DFT-HSE06 run on tetragonal Fe2MgMnN (No. 123) finished: computed band gap = 0.0 eV
HISS run on CdZn3Se2Te2 (P3m1), (11-20) surface, 10.5 Å film finished: computed band gap = 2.6 eV
vdW-DF3-opt1 run on LaNiCu2 (R3m), (11-20) surface, 6.2 Å film finished: computed band gap = 0.0 eV
DFT-r2SCAN run on tetragonal AgAu4Dy (No. 119) finished: computed band gap = 0.0 eV
DFT-HSE06 run on tetragonal InIr2W (No. 123), (110) surface, d_slab = 8.1 Å finished: computed band gap = 0.0 eV
HSE12s run on monoclinic CoTa5 (No. 12), (100) surface, d_slab = 4.8 Å finished: computed band gap = 0.0 eV
DFT (LDA) run on orthorhombic Ga3Mg2Ni (No. 63), (010) surface, d_slab = 8.5 Å finished: computed band gap = 0.0 eV
HSEsol run on HfSi2, (0001) film, about 11 Å thick, with Zr for the outermost Hf finished: computed band gap = 0.0 eV
DFT (LDA) run on hexagonal Ag6BaSr2 (No. 191), (10-10) surface, d_slab = 21.4 Å finished: computed band gap = 0.0 eV
DFT-r2SCAN run on tetragonal Ba4BiOP (No. 107), (100) surface, d_slab = 7.7 Å finished: computed band gap = 0.0 eV
DFT-HSE06 run on rhombohedral Ag3AuSe2 (No. 155), (10-10) surface, d_slab = 4.2 Å finished: computed band gap = 2.2 eV [measured: bulk Ag3AuSe2 (I4132): band gap 0.9 eV (powder, diffuse reflectance)]
DFT-HSE06 run on YSc5S6 (C2/m), (010) surface, 5.5 Å film finished: computed band gap = 0.0 eV
r2SCAN+D3(BJ) run on hexagonal La2P2PtRh (No. 187) finished: computed band gap = 0.0 eV
vdW-DF-C09 run on hexagonal Al2C (No. 194) finished: computed band gap = 0.0 eV
HISS run on rhombohedral Ba6IrPt (No. 148), (11-20) surface, d_slab = 11.4 Å finished: computed band gap = 0.0 eV
HSE06@PBE run on orthorhombic AlIn2Sb3 (No. 44), (010) surface, d_slab = 13.6 Å finished: computed band gap = 1.3 eV
DFT-PBEsol run on Nb2CoAl3, (10-10) film, about 13 Å thick (on the ordered crystal's own axes), with Ti for the outermost Al finished: computed band gap = 0.0 eV
N12-SX run on monoclinic CdMg2Se3 (No. 9) finished: computed band gap = 3.0 eV
MS-PBEl run on tetragonal SnTe3 (No. 123), (110) surface, d_slab = 12.6 Å finished: computed band gap = 0.0 eV
vdW-DF-cx run on tetragonal CuNb2 (No. 129), (001) surface, d_slab = 9.0 Å finished: computed band gap = 0.0 eV
DFT (LDA) run on tetragonal CaCo2P2 (No. 129) finished: computed band gap = 0.0 eV
BEEF-vdW run on Ag5La4Sr, (110) thin film, thickness ≈ 8 Å, Au substituted for the outermost Ag finished: computed band gap = 0.0 eV
DFT-PBEsol run on TaP (I41md) finished: computed band gap = 0.0 eV [measured: band gap 0 eV (metallic, no gap)]
DFT-r2SCAN run on tetragonal BBaRh (No. 129) finished: computed band gap = 0.0 eV
HISS run on monoclinic SbScSe3 (No. 11), 2D slab, layer number N = 1 finished: computed band gap = 1.5 eV
DFT-HSE06 run on monoclinic ordered CuSnP1.5Sb0.5 (No. 5) finished: computed band gap = 0.0 eV
DFT-r2SCAN run on PtCu2 (I41/amd), (001) surface, 22.3 Å film finished: computed band gap = 0.0 eV
r2SCAN+D4 run on triclinic In2MgSSeTe2 (No. 1) finished: computed band gap = 1.6 eV
DFT-HSE06 run on ordered PdIn0.5Al0.5, (110) thin film, thickness ≈ 9 Å, Hf substituted for the outermost Al finished: computed band gap = 0.0 eV
N12-SX run on SrSiAs2 (I-42d) finished: computed band gap = 1.5 eV
DFT-HSE06 run on tetragonal HoPd2Si2 (No. 139) finished: computed band gap = 0.0 eV
r2SCAN+D3(BJ) run on ScSeCl (Pmmn) finished: computed band gap = 1.7 eV